Simulation summary

## ordered Mg0.5Zn0.5O in P3m1, no. 156, (11-20) surface, film 8.2 angstroms in thickness
GGA-PBEsol results
ionization energy: 5.84 eV

## Ni3Cu2Al5 in C2/m, no. 12
WC results
remark: doubtful: it includes the strain energy of another functional's geometry
formation energy: -0.47 eV/atom

## TiZrS2Se2 in P3m1, no. 156, Va_S⁰ (next to 3 Ti), biaxially strained by -3% in the (0001) plane, supercell of 24 atoms, pure-element chemical potentials
PBE+D3(BJ) results
formation energy: 3.26 eV

## ordered GaTe0.25Se0.75 in P3m1, no. 156
PBE+D3(BJ) results
theoretical widest gap near the Fermi level: 0.471 eV
theoretical gap between filled and empty levels: 0.471 eV

## SnPtS2Se2 in C2/m, sheet, 1 layer
GGA-PBE results
remark: doubtful: it includes the strain energy of another functional's geometry
formation energy: -0.34 eV/atom

## LuNi2B2C in I4/mmm, (100) surface, 3.5 Å film
GGA-PBE results
surface energy: 2.12 J/m2

## ordered Sc0.5In0.5N, (11-20) film, t_film ≈ 8 Å, surface ∥ parent {110}_cubic, outermost N → Sb
rev-vdW-DF2 results
work function: 4.39 eV

## CaSrPBr, (110) film, ≈9-Å-thick layer with the outermost Ca substituted by Cd, indices in the ordered crystal's lattice basis
GGA-PBEsol results
mean distance to the nearest neighbour: 2.928 Å
height between the outermost atoms: 6.703 Å
distance from a replaced site to the nearest atom of the rest of the film: 2.938 Å

## In2Ag3Au in Pm, no. 6
revTPSS results
theoretical band gap: 0.00 eV

## TaK2SbO6 in P4/mmm, no. 123, N_O (next to 1 Sb and 1 Ta), dopant: N, 8.33%
HSE results
remark: doubtful: the cell's symmetry or starting geometry may have kept it from a lower structure
theoretical gap between filled and empty levels: 0.000 eV

## NiSi2 in Fm-3m, no. 225, (111) surface, film 12.4 angstroms in thickness
r²SCAN results
density of states within about 0.2 eV of the Fermi level: 0.283 states/eV per atom

## AlGaO3 in R-3, no. 148, (10-11) surface, film 16.3 angstroms in thickness
HSE06@PBE results
theoretical band gap: 4.31 eV
experiment: AlGaO3 (alloy, R-3c): band gap 6.45 eV (film, XPS energy-loss onset)

## Nb2Sc2Sr3BaO12 in P4mm, no. 99
DFT-LDA results
remark: doubtful: it includes the strain energy of another functional's geometry
energy of mixing from Ba2ScNbO6 and Sr2ScNbO6 in the P4/mmm structure: 0.505 meV/atom

## CoNiSi4 in C2/m, (100) surface, 18.5 Å film
GGA-PBE results
remark: doubtful: it includes the strain energy of another functional's geometry
surface energy: 1.26 J/m2

## diamond cubic Si, (111) surface, H-terminated 18.8 Å slab
DFT-LDA results
surface energy relative to the bulk and H2 molecules: 0.017 J/m²

## TiCr2S4 in C2/m, no. 12, (001) surface, film 15.8 angstroms in thickness
r²SCAN results
density of states within about 0.2 eV of the Fermi level: 0.569 states/eV per atom
spin polarisation near the Fermi level: 56.33 %
largest spin moment on one atom: 2.705 μB

## HgCdSSe in R3m, no. 160
HSE06+D3(BJ) results
theoretical band gap: 0.69 eV

## Ni2AsBi in P-6m2, (11-20) surface, 3.8 Å film
GGA-PBEsol results
surface energy: 0.64 J/m2

## ordered Ga0.75Al0.25N in P-43m, no. 215
HSE06@PBE results
theoretical widest gap near the Fermi level: 3.652 eV
theoretical gap between filled and empty levels: 3.652 eV
experiment: Ga0.75Al0.25N (alloy, P63mc): band gap 3.95 eV (film, 106 nm, 300 K, spectroscopic ellipsometry)

## FeTi2S4 in C2/m, (001) surface, 10.1 Å film
vdW-DF-C09 results
density of states within about 0.2 eV of the Fermi level: 0.522 states/eV per atom

## ordered Cd0.5Zn0.5Te in P3m1, no. 156
PET-OMAD-S+D3(BJ) (machine-learned potential) results
volume: 29.9 Å³/atom

## ZrNb3C4 in R-3m, W substituting for Zr, 1 in 4
GGA-PBE results
density of states within about 0.4 eV of the Fermi level: 0.353 states/eV per atom

## ordered PdSn0.5Ge0.5 in Pmn2_1, no. 31
DFT-LDA results
volume: 17.0 Å³/atom

## BaNiS2 in P4/nmm
GGA-PBEsol results
lattice constant a: 4.350 Å
lattice constant c: 8.790 Å
density: 5.194 g/cm³
mean distance to the nearest neighbour: 2.485 Å
shortest distance between two atoms: 2.267 Å
experiment: a = 4.44, c = 8.912 Å (300 K, synchrotron powder XRD), density 4.94 g/cm³ (tetragonal, single crystal, directly measured density)

## FeNaAs in P4/nmm, no. 129, (100) surface, film 3.9 angstroms in thickness
r²SCAN results
remark: doubtful: it includes the strain energy of another functional's geometry
surface energy: 1.03 J/m2

## h-BN-type MgO, Va_Mg⁰, 32-site supercell
GGA-PBE results
remark: doubtful: the moment doesn't fit the electron count, so bands are partly filled on this k-mesh
theoretical widest gap near the Fermi level: 3.420 eV
theoretical gap between filled and empty levels: 0.000 eV
experiment: undoped MgO (Fm-3m): band gap 7.8 eV

## WC-type NbN in P-6m2, no. 187
DFT-LDA results
density of states within about 0.2 eV of the Fermi level: 0.124 states/eV per atom

## BaSr4Ta2Nb2O15 in P3m1
vdW-DF results
remark: doubtful: it includes the strain energy of another functional's geometry
formation energy: -3.25 eV/atom

## Pt3Ni5GeSi7 in Pm, no. 6
r²SCAN results
density of states within about 0.4 eV of the Fermi level: 0.295 states/eV per atom
energy of mixing from Ni8GeSi7 and Pt8GeSi7 in the Pm structure: 5.710 meV/atom

## Si2CGe in Cm, no. 8, (010) surface, film 8.6 angstroms in thickness
GGA-PBEsol results
density of states within about 0.2 eV of the Fermi level: 0.148 states/eV per atom

## beta-MoB2 in R-3m, no. 166, N_i⁰, 24-site supercell
r²SCAN results
density of states within about 0.4 eV of the Fermi level: 0.208 states/eV per atom

## Sn2SeS3, sheet
GGA-PBE results
lattice constant a: 7.484 Å
height between the outermost atoms: 3.286 Å